Computed values

DFT-PBEsol predicts that the Mg-Hg-Pb compound Mg₃Hg₄Pb (space group #123) has a cell volume per atom of 21.8 Å^3/atom.
r²SCAN+rVV10 predicts that NaAlTe2 (space group R-3m) has a cell volume per atom of 26.7 Å^3/atom.
DFT-r2SCAN gives SrGeTeO₆ (space group #149) a cell volume per atom of 13.5 Å^3/atom. Measurements on it find a volume of 13.34 Å³/atom (diffraction).
DFT-r2SCAN predicts that dysprosium bismuth thorium oxide (DyBiThO₂) (space group #129) has a density of 10.30 g/cm^3 and a decomposition energy (negative if stable) of 35 meV atom⁻¹.
DFT-HSE06 gives Pr3Ga5O12 (space group Pm) (remark: 4f levels left out) a calculated minimum direct band gap of 4.54 eV and a calculated E_g (with SOC) of 4.52 eV.
DFT-r2SCAN predicts that Pb₂K₂Ge₂O₇ (space group #166) has a formation energy of -1.71 eV per atom.
r²SCAN+rVV10 gives the Li-Ga compound Li₃Ga₂ (space group #166) a magnetic moment per atom of 0.00 μB per atom.
HSE06+D3 predicts that 4H-CdI₂ has a cell volume per atom of 34.2 Å^3/atom. As measured, CdI2 (P3m1) has a volume of 35.47 Å³/atom (diffraction).